DFT results

CsLaS2 in R-3m by HSEsol => volume 31.6 Å³ per atom
wurtzite manganese mononitride by r2SCAN meta-GGA => volume 11.0 Å³ per atom
Li4MnCl5 in P4/nmm by r²SCAN+U+rVV10 => volume 17.2 Å³ per atom
Ti2Si in I4/mcm by DFT (PBE) => volume 15.6 Å³ per atom
Rb2NiSb2 in Cmcm by r²SCAN+rVV10 => volume 33.2 Å³ per atom
LiBe4B3N6 in P-3m1 by r2SCAN meta-GGA => volume 7.0 Å³ per atom
chromium dibromide (CrBr2) in C2/m by r²SCAN+U+rVV10 => volume 26.7 Å³ per atom
Na4Zn3Ge2P3 in P3m1 by r²SCAN+rVV10 => volume 20.7 Å³ per atom
Tl3SF in Pnma by r²SCAN+rVV10 => volume 26.1 Å³ per atom
VMnP4 in Cm by r2SCAN meta-GGA => volume 13.2 Å³ per atom
YAsS in P21/m by r2SCAN meta-GGA => volume 20.9 Å³ per atom
LuAgF4 in Pnma by HSE06 hybrid DFT => volume 13.0 Å³ per atom
Li6TbCd in P4/nmm by r2SCAN meta-GGA => volume 22.1 Å³ per atom
K7As3 in R-3m by HSE06 hybrid DFT => volume 35.5 Å³ per atom
Mn2NiBi2 in P-4m2 by r2SCAN meta-GGA => volume 21.3 Å³ per atom
GdCoIrSi2 in I-4m2 by r2SCAN meta-GGA => volume 15.7 Å³ per atom
CsNaCoI4 in I-4 by HSE06 hybrid DFT => volume 47.7 Å³ per atom
MnUO4 in Imma by r²SCAN+U => volume 13.0 Å³ per atom [experiment: volume = 13.06 Å³/atom (diffraction)]
NaBF4 in I-4 by r2SCAN meta-GGA => volume 21.7 Å³ per atom [experiment: NaBF4 (Cmcm): volume = 12.11 Å³/atom (diffraction)]
Y3CoAl3Si2 in P-62m by DFT (PBE) => volume 18.9 Å³ per atom
YAg3 in I4/mmm by r2SCAN meta-GGA => volume 20.1 Å³ per atom
NaOCN in Ima2 by r2SCAN meta-GGA => volume 13.2 Å³ per atom
SrMnIrO6 in P312 by r²SCAN+U => volume 13.3 Å³ per atom
ZnTa2O6 in P42/mnm by r2SCAN meta-GGA => volume 11.5 Å³ per atom [experiment: ZnTa2O6 (Pbcn): volume = 11.32 Å³/atom (diffraction)]